Calculated properties

1. Ta2WMoP4 (Pm): PET-OMat-S (machine-learned potential) compression modulus 176 GPa
2. GeSi4 (Cm), +0.5% biaxial strain in the (100) plane: DFT-PBE theoretical min. direct gap 0.944 eV
3. B2NP (R3m), -2.4% biaxial strain in the (0001) plane, other dimensions held: PET-OMAD-S (machine-learned potential) E(ε) − E(0) 16.32 meV per atom, average in-plane stress (σxx + σyy)/2 (tensile > 0) -13.07 GPa
4. ScGaAlN3 (I4mm): PW91 theoretical min. direct gap 0.800 eV
5. shandite-type Ni3Tl2S2: DFT (r2SCAN) density of electronic states g(E) within roughly 0.2 eV on either side of the Fermi level 0.553 states/eV per atom
6. AgInMn2O6 (C2/c): PBE+U lattice parameter along the a axis 11.98 angstrom, lattice constant b 6.759 angstrom, unit-cell parameter c 6.431 angstrom, lattice angle β of the conventional cell 105.4 °
7. Mg3Zn3SSe5 (Cm), (001) biaxial strain, ε = +2.25%: HSE06@PBE theoretical energy band gap 2.42 eV
8. Sc2Ge2S5 (P-3m1): LDA (VWN) hole effective mass (harmonic mean over directions) 0.607 m₀
9. Zr2SnMoSe8 (P2/m): SCAN density of electronic states g(E) within roughly 0.4 eV on either side of the Fermi level 0.330 states/eV per atom
10. Li2TaAsO6 (P4/m): hybrid DFT (HSE06) theoretical min. direct gap 2.937 eV
11. Zr2NCl (P-6m2), -1.2% biaxial strain in the (0001) plane: PET-OMat-S (machine-learned potential) E(ε) − E(0) 5.325 meV per atom, average in-plane stress (σxx + σyy)/2 (tensile > 0) -4.768 GPa
12. WMoSe6 (P4/mmm): PET-OMAD-S (machine-learned potential) average volume per atom 29.1 Å3/atom
13. TaNiGe2 (I4/mmm): DFT-PBEsol density of electronic states g(E) within roughly 0.2 eV on either side of the Fermi level 0.838 states/eV per atom, mean carrier speed at the Fermi energy 2.736 10⁵ m/s
14. LiPSe2 (Cc): r2SCAN+D3(BJ) Debye temperature from elastic constants 255.9 K
15. Ti3C2F (P-4m2): PET-OMat-S (machine-learned potential) compression modulus 140 GPa
16. Sn3STe2 (I4/mmm): PET-OMAD-S (machine-learned potential) formation enthalpy -0.31 eV/atom
17. purple gold (AuAl2): DFT-PBE average volume per atom 18.5 Å3/atom; vs experiment: volume 18.00 Å³/atom (diffraction)
18. CrSb2 (chromium diantimonide) (Pnnm): SCAN (remark: doubtful: it includes the strain energy of another functional's geometry) formation enthalpy -0.02 eV/atom
19. W3Mn3B4 (Amm2), +1% uniaxial strain parallel to [001]: DFT-PBEsol density of electronic states g(E) within roughly 0.2 eV on either side of the Fermi level 0.561 states/eV per atom, spin polarisation near the Fermi level 15.62 %, highest spin magnetic moment among all atomic sites 1.864 Bohr magnetons, E(ε) − E(0) 1.219 meV per atom, axial stress under uniaxial loading (tensile positive) 4.090 GPa
20. MnFePt6 (Fm-3m): DFT-PBEsol (remark: not the ground state) magnetic moment 1.07 μB per atom
21. MoGeSi (P4/mmm), (001) biaxial strain, ε = +0.75%: DFT-PBEsol density of electronic states g(E) within roughly 0.2 eV on either side of the Fermi level 0.140 states/eV per atom, E(ε) − E(0) 1.970 meV per atom, average in-plane stress (σxx + σyy)/2 (tensile > 0) 3.290 GPa
22. CsRbBa2Cl6 (P4/mmm): DFT-PBEsol average electron effective mass 0.48 m₀
23. zinc-blende SiGe (F-43m): DFT-PBE average volume per atom 22.0 Å3/atom
24. InGaAlP3 (P3m1): DFT-PBEsol theoretical min. direct gap 1.078 eV